First-principles data

When Cu2SnO3 (space group Cm) (temperature: 300) is calculated with Boltzmann equation in PET-MAD, on a structure that the potential relaxed and DFT didn't, the proportion of lattice thermal conductivity due to interband phonon tunnelling at room temperature (Boltzmann transport, machine-learned interatomic potential) is 9.51 %, the fractional four-phonon scattering rate Γ4/Γ_tot of heat-carrying phonons at room temperature from the Boltzmann transport equation (BTE) using an ML interatomic potential is 16.6 %, the cutoff MFP giving half of the total lattice thermal conductivity at room temperature by the BTE with a machine-learned force field is 20.4 nm, the lattice contribution to the a-axis thermal conductivity at room temperature (MLFF + BTE) is 2.26 W m-1 K-1, the κL along b at room temperature (BTE, MLIP) is 1.54 W m-1 K-1 and the lattice contribution to the c-axis thermal conductivity at room temperature from Boltzmann transport theory with a machine learning potential (MLP) is 4.01 W m-1 K-1.
When tetragonal Cu₂GaBSe₄ (space group I-4) (temperature: 300) is calculated with Boltzmann equation in PET-MAD, on a structure that the potential relaxed and DFT didn't, the proportion of lattice thermal conductivity due to interband phonon tunnelling at room temperature (Boltzmann transport, machine-learned interatomic potential) is 2.61 %, the fractional four-phonon scattering rate Γ4/Γ_tot of heat-carrying phonons at room temperature from the Boltzmann transport equation (BTE) using an ML interatomic potential is 9.4 %, the cutoff MFP giving half of the total lattice thermal conductivity at room temperature by the BTE with a machine-learned force field is 95.3 nm, the lattice contribution to the a-axis thermal conductivity at room temperature (MLFF + BTE) is 4.79 W m-1 K-1, the κL along b at room temperature (BTE, MLIP) is 4.79 W m-1 K-1 and the lattice contribution to the c-axis thermal conductivity at room temperature from Boltzmann transport theory with a machine learning potential (MLP) is 5.43 W m-1 K-1.
When MgFe2O4 (space group Fd-3m) (temperature: 300) is calculated with Boltzmann equation in PET-OMat, on a structure that the potential relaxed and DFT didn't, the proportion of lattice thermal conductivity due to interband phonon tunnelling at room temperature (Boltzmann transport, machine-learned interatomic potential) is 3.41 %, the fractional four-phonon scattering rate Γ4/Γ_tot of heat-carrying phonons at room temperature from the Boltzmann transport equation (BTE) using an ML interatomic potential is 2.9 %, the cutoff MFP giving half of the total lattice thermal conductivity at room temperature by the BTE with a machine-learned force field is 95.6 nm, the lattice contribution to the a-axis thermal conductivity at room temperature (MLFF + BTE) is 19.60 W m-1 K-1, the κL along b at room temperature (BTE, MLIP) is 19.60 W m-1 K-1 and the lattice contribution to the c-axis thermal conductivity at room temperature from Boltzmann transport theory with a machine learning potential (MLP) is 19.60 W m-1 K-1.
We ran Boltzmann equation in PET-MAD, on a structure that the potential relaxed and DFT didn't on monoclinic gallium oxide Ga₃O₄ (space group P2/m) (temperature: 300) and found that its proportion of lattice thermal conductivity due to interband phonon tunnelling at room temperature (Boltzmann transport, machine-learned interatomic potential) is 4.00 %, its fractional four-phonon scattering rate Γ4/Γ_tot of heat-carrying phonons at room temperature from the Boltzmann transport equation (BTE) using an ML interatomic potential is 8.0 %, its cutoff MFP giving half of the total lattice thermal conductivity at room temperature by the BTE with a machine-learned force field is 37.6 nm, its lattice contribution to the a-axis thermal conductivity at room temperature (MLFF + BTE) is 4.35 W m-1 K-1, its κL along b at room temperature (BTE, MLIP) is 10.83 W m-1 K-1 and its lattice contribution to the c-axis thermal conductivity at room temperature from Boltzmann transport theory with a machine learning potential (MLP) is 6.73 W m-1 K-1.
We ran Boltzmann equation in PET-OMat, on a structure that the potential relaxed and DFT didn't on orthorhombic beryllium vanadium fluoride BeVF₄ (space group Cmcm) (temperature: 300) and found that its proportion of lattice thermal conductivity due to interband phonon tunnelling at room temperature (Boltzmann transport, machine-learned interatomic potential) is 3.00 %, its fractional four-phonon scattering rate Γ4/Γ_tot of heat-carrying phonons at room temperature from the Boltzmann transport equation (BTE) using an ML interatomic potential is 8.0 %, its cutoff MFP giving half of the total lattice thermal conductivity at room temperature by the BTE with a machine-learned force field is 28.6 nm, its lattice contribution to the a-axis thermal conductivity at room temperature (MLFF + BTE) is 9.87 W m-1 K-1, its κL along b at room temperature (BTE, MLIP) is 7.03 W m-1 K-1 and its lattice contribution to the c-axis thermal conductivity at room temperature from Boltzmann transport theory with a machine learning potential (MLP) is 8.37 W m-1 K-1.
We ran Boltzmann equation in PET-MAD, on a structure that the potential relaxed and DFT didn't on orthorhombic barium magnesium tantalum nitride BaMgTaN₃ (space group Cmcm) (temperature: 300) and found that its proportion of lattice thermal conductivity due to interband phonon tunnelling at room temperature (Boltzmann transport, machine-learned interatomic potential) is 2.26 %, its fractional four-phonon scattering rate Γ4/Γ_tot of heat-carrying phonons at room temperature from the Boltzmann transport equation (BTE) using an ML interatomic potential is 5.3 %, its cutoff MFP giving half of the total lattice thermal conductivity at room temperature by the BTE with a machine-learned force field is 57.9 nm, its lattice contribution to the a-axis thermal conductivity at room temperature (MLFF + BTE) is 11.03 W m-1 K-1, its κL along b at room temperature (BTE, MLIP) is 9.70 W m-1 K-1 and its lattice contribution to the c-axis thermal conductivity at room temperature from Boltzmann transport theory with a machine learning potential (MLP) is 15.22 W m-1 K-1.
We ran Boltzmann equation in PET-OMat, on a structure that the potential relaxed and DFT didn't on monoclinic RbNaV₂Si₄O₁₂ (space group C2/m) (temperature: 300) and found that its proportion of lattice thermal conductivity due to interband phonon tunnelling at room temperature (Boltzmann transport, machine-learned interatomic potential) is 5.19 %, its fractional four-phonon scattering rate Γ4/Γ_tot of heat-carrying phonons at room temperature from the Boltzmann transport equation (BTE) using an ML interatomic potential is 6.0 %, its cutoff MFP giving half of the total lattice thermal conductivity at room temperature by the BTE with a machine-learned force field is 16.5 nm, its lattice contribution to the a-axis thermal conductivity at room temperature (MLFF + BTE) is 14.90 W m-1 K-1, its κL along b at room temperature (BTE, MLIP) is 14.13 W m-1 K-1 and its lattice contribution to the c-axis thermal conductivity at room temperature from Boltzmann transport theory with a machine learning potential (MLP) is 1.37 W m-1 K-1.
When orthorhombic yttrium iridium oxide YIrO₃ (space group Cmcm) (temperature: 300) is calculated with Boltzmann equation in PET-MAD, on a structure that the potential relaxed and DFT didn't, the proportion of lattice thermal conductivity due to interband phonon tunnelling at room temperature (Boltzmann transport, machine-learned interatomic potential) is 1.07 %, the fractional four-phonon scattering rate Γ4/Γ_tot of heat-carrying phonons at room temperature from the Boltzmann transport equation (BTE) using an ML interatomic potential is 5.1 %, the cutoff MFP giving half of the total lattice thermal conductivity at room temperature by the BTE with a machine-learned force field is 44.8 nm, the lattice contribution to the a-axis thermal conductivity at room temperature (MLFF + BTE) is 27.66 W m-1 K-1, the κL along b at room temperature (BTE, MLIP) is 14.28 W m-1 K-1 and the lattice contribution to the c-axis thermal conductivity at room temperature from Boltzmann transport theory with a machine learning potential (MLP) is 20.35 W m-1 K-1.
We ran Boltzmann equation in PET-MAD, on a structure that the potential relaxed and DFT didn't on rhombohedral bismuth selenide Bi₂Se₃ (space group R-3m) (temperature: 300, grain: 50) and found that its proportion of lattice thermal conductivity due to interband phonon tunnelling at room temperature (Boltzmann transport, machine-learned interatomic potential) is 8.05 %, its fractional four-phonon scattering rate Γ4/Γ_tot of heat-carrying phonons at room temperature from the Boltzmann transport equation (BTE) using an ML interatomic potential is 8.3 %, its cutoff MFP giving half of the total lattice thermal conductivity at room temperature by the BTE with a machine-learned force field is 26.6 nm, its lattice contribution to the a-axis thermal conductivity at room temperature (MLFF + BTE) is 2.39 W m-1 K-1, its κL along b at room temperature (BTE, MLIP) is 2.39 W m-1 K-1 and its lattice contribution to the c-axis thermal conductivity at room temperature from Boltzmann transport theory with a machine learning potential (MLP) is 0.77 W m-1 K-1. When it is measured, the thermal conductivity is 2.5 W/(m K) (in the basal plane, 300 K) and the thermal conductivity is 0.024 W/(cm K) (298 K, lattice part).
When Na3TlPd10Se12 (space group Amm2) (temperature: 300) is calculated with Boltzmann equation in PET-MAD, on a structure that the potential relaxed and DFT didn't, the proportion of lattice thermal conductivity due to interband phonon tunnelling at room temperature (Boltzmann transport, machine-learned interatomic potential) is 28.37 %, the fractional four-phonon scattering rate Γ4/Γ_tot of heat-carrying phonons at room temperature from the Boltzmann transport equation (BTE) using an ML interatomic potential is 16.1 %, the cutoff MFP giving half of the total lattice thermal conductivity at room temperature by the BTE with a machine-learned force field is 9.9 nm, the lattice contribution to the a-axis thermal conductivity at room temperature (MLFF + BTE) is 0.85 W m-1 K-1, the κL along b at room temperature (BTE, MLIP) is 0.74 W m-1 K-1 and the lattice contribution to the c-axis thermal conductivity at room temperature from Boltzmann transport theory with a machine learning potential (MLP) is 0.79 W m-1 K-1.
We ran Boltzmann equation in PET-MAD, on a structure that the potential relaxed and DFT didn't on LiAl2GeAs (space group P3m1) (temperature: 300) and found that its proportion of lattice thermal conductivity due to interband phonon tunnelling at room temperature (Boltzmann transport, machine-learned interatomic potential) is 5.58 %, its fractional four-phonon scattering rate Γ4/Γ_tot of heat-carrying phonons at room temperature from the Boltzmann transport equation (BTE) using an ML interatomic potential is 16.8 %, its cutoff MFP giving half of the total lattice thermal conductivity at room temperature by the BTE with a machine-learned force field is 11.3 nm, its lattice contribution to the a-axis thermal conductivity at room temperature (MLFF + BTE) is 3.37 W m-1 K-1, its κL along b at room temperature (BTE, MLIP) is 3.37 W m-1 K-1 and its lattice contribution to the c-axis thermal conductivity at room temperature from Boltzmann transport theory with a machine learning potential (MLP) is 0.95 W m-1 K-1.
When CuBe2GaSe4 (space group I-4) (temperature: 300) is calculated with Boltzmann equation in PET-MAD, on a structure that the potential relaxed and DFT didn't, the proportion of lattice thermal conductivity due to interband phonon tunnelling at room temperature (Boltzmann transport, machine-learned interatomic potential) is 0.63 %, the fractional four-phonon scattering rate Γ4/Γ_tot of heat-carrying phonons at room temperature from the Boltzmann transport equation (BTE) using an ML interatomic potential is 8.9 %, the cutoff MFP giving half of the total lattice thermal conductivity at room temperature by the BTE with a machine-learned force field is 204.7 nm, the lattice contribution to the a-axis thermal conductivity at room temperature (MLFF + BTE) is 12.95 W m-1 K-1, the κL along b at room temperature (BTE, MLIP) is 12.95 W m-1 K-1 and the lattice contribution to the c-axis thermal conductivity at room temperature from Boltzmann transport theory with a machine learning potential (MLP) is 11.33 W m-1 K-1.
We ran Boltzmann equation in PET-MAD, on a structure that the potential relaxed and DFT didn't on orthorhombic indium gallium nitride InGa₂N₃ (space group Imm2) (temperature: 300) and found that its proportion of lattice thermal conductivity due to interband phonon tunnelling at room temperature (Boltzmann transport, machine-learned interatomic potential) is 0.00 %, its fractional four-phonon scattering rate Γ4/Γ_tot of heat-carrying phonons at room temperature from the Boltzmann transport equation (BTE) using an ML interatomic potential is 5.0 %, its cutoff MFP giving half of the total lattice thermal conductivity at room temperature by the BTE with a machine-learned force field is 193.6 nm, its lattice contribution to the a-axis thermal conductivity at room temperature (MLFF + BTE) is 96.66 W m-1 K-1, its κL along b at room temperature (BTE, MLIP) is 64.88 W m-1 K-1 and its lattice contribution to the c-axis thermal conductivity at room temperature from Boltzmann transport theory with a machine learning potential (MLP) is 71.30 W m-1 K-1.
When orthorhombic zinc tin phosphide ZnSnP₂ (space group Pna2₁) (temperature: 300) is calculated with Boltzmann equation in PET-MAD, on a structure that the potential relaxed and DFT didn't, the proportion of lattice thermal conductivity due to interband phonon tunnelling at room temperature (Boltzmann transport, machine-learned interatomic potential) is 0.36 %, the fractional four-phonon scattering rate Γ4/Γ_tot of heat-carrying phonons at room temperature from the Boltzmann transport equation (BTE) using an ML interatomic potential is 14.3 %, the cutoff MFP giving half of the total lattice thermal conductivity at room temperature by the BTE with a machine-learned force field is 473.4 nm, the lattice contribution to the a-axis thermal conductivity at room temperature (MLFF + BTE) is 34.93 W m-1 K-1, the κL along b at room temperature (BTE, MLIP) is 35.97 W m-1 K-1 and the lattice contribution to the c-axis thermal conductivity at room temperature from Boltzmann transport theory with a machine learning potential (MLP) is 36.70 W m-1 K-1. In the lab, ZnSnP2 (I-42d) shows a thermal conductivity of 4.2 W/(m K) (polycrystal, 300 K, flash thermal diffusivity).
We ran Boltzmann equation in PET-MAD, on a structure that the potential relaxed and DFT didn't on CuIn2AsTe2 (space group I-4m2) (temperature: 300) and found that its proportion of lattice thermal conductivity due to interband phonon tunnelling at room temperature (Boltzmann transport, machine-learned interatomic potential) is 0.69 %, its fractional four-phonon scattering rate Γ4/Γ_tot of heat-carrying phonons at room temperature from the Boltzmann transport equation (BTE) using an ML interatomic potential is 18.1 %, its cutoff MFP giving half of the total lattice thermal conductivity at room temperature by the BTE with a machine-learned force field is 149.5 nm, its lattice contribution to the a-axis thermal conductivity at room temperature (MLFF + BTE) is 9.75 W m-1 K-1, its κL along b at room temperature (BTE, MLIP) is 9.75 W m-1 K-1 and its lattice contribution to the c-axis thermal conductivity at room temperature from Boltzmann transport theory with a machine learning potential (MLP) is 7.81 W m-1 K-1.
When orthorhombic thallium tantalum selenide TlTaSe₃ (space group Pnma) (temperature: 300) is calculated with Boltzmann equation in PET-MAD, on a structure that the potential relaxed and DFT didn't, the proportion of lattice thermal conductivity due to interband phonon tunnelling at room temperature (Boltzmann transport, machine-learned interatomic potential) is 22.92 %, the fractional four-phonon scattering rate Γ4/Γ_tot of heat-carrying phonons at room temperature from the Boltzmann transport equation (BTE) using an ML interatomic potential is 16.5 %, the cutoff MFP giving half of the total lattice thermal conductivity at room temperature by the BTE with a machine-learned force field is 2.6 nm, the lattice contribution to the a-axis thermal conductivity at room temperature (MLFF + BTE) is 0.24 W m-1 K-1, the κL along b at room temperature (BTE, MLIP) is 1.28 W m-1 K-1 and the lattice contribution to the c-axis thermal conductivity at room temperature from Boltzmann transport theory with a machine learning potential (MLP) is 0.25 W m-1 K-1.